Calculated properties

cubic perovskite BaMoO3 (space group Pm-3m) by WC -> density of electronic states g(E) within roughly 0.2 eV on either side of the Fermi level 0.391 states/eV per atom
Ca-Fe-Mo-Bi compound Ca2FeMoBi4 (space group P-4m2) by MACE-MPA-0 (machine-learned potential) (remark: without LO-TO splitting) -> top zone-centre optical mode 159 cm⁻¹
NbSi3C4 (space group P3m1) by r²SCAN -> atomic volume 11 Å3/atom
AsInS2Te (space group Imm2) by PET-OMat-S (machine-learned potential) -> E_f -0.1 eV per atom
Ca2MgH4Sb2O10 (space group P-1) by MACE-MPA-0 (machine-learned potential) -> atomic volume 12 Å3/atom
rock-salt GaN (space group Fm-3m) by CHGNet 0.3.0 (machine-learned potential) -> atomic volume 10 Å3/atom [observed: GaN (P63mc): volume 11.52 Å³/atom (diffraction)]
sulfur (S) (space group P3121), +1.6% biaxial strain parallel to (11-20) by PBE+D3(BJ) -> strain along the (11-20) plane normal -1.816 %
tetragonal LaC2 (space group I4/mmm) by PET-OMat-S (machine-learned potential) (remark: without LO-TO splitting) -> top zone-centre optical mode 1645 cm⁻¹
HfZrSnS6, sheet, -1.2% biaxial strain in its plane by HSE06 -> calculated band gap 1.5 eV
Ir-Co compound IrCo3 (space group Pmm2) by WC -> density of electronic states g(E) within roughly 0.2 eV on either side of the Fermi level 1.199 states/eV per atom, Fermi velocity averaged over the Fermi surface 2.608 10⁵ m/s, spin polarization near the Fermi level -0.91 %, largest local magnetic moment (spin contribution) 1.672 μ_B
NaLaTi2O6 (space group I-42m), at 4 GPa by PBEsol -> cell length a 5.363 Å, unit cell dimension c 7.755 Å, density ρ 5.266 g/cm3, mean distance to the closest neighbouring atom 2.040 Å
barium iron germanide BaFeGe (space group Pnma) by PBE -> atomic volume 27 Å3/atom